Simulation summary

PET-OMat-S (machine-learned potential) gives L10 FeNi (space group P4/mmm) (+2% biaxial strain in the (001) plane) an average volume per atom of 11.4 Å³ per atom. When unstrained FeNi (P4/mmm) is measured, the volume is 11.49 Å³/atom (diffraction).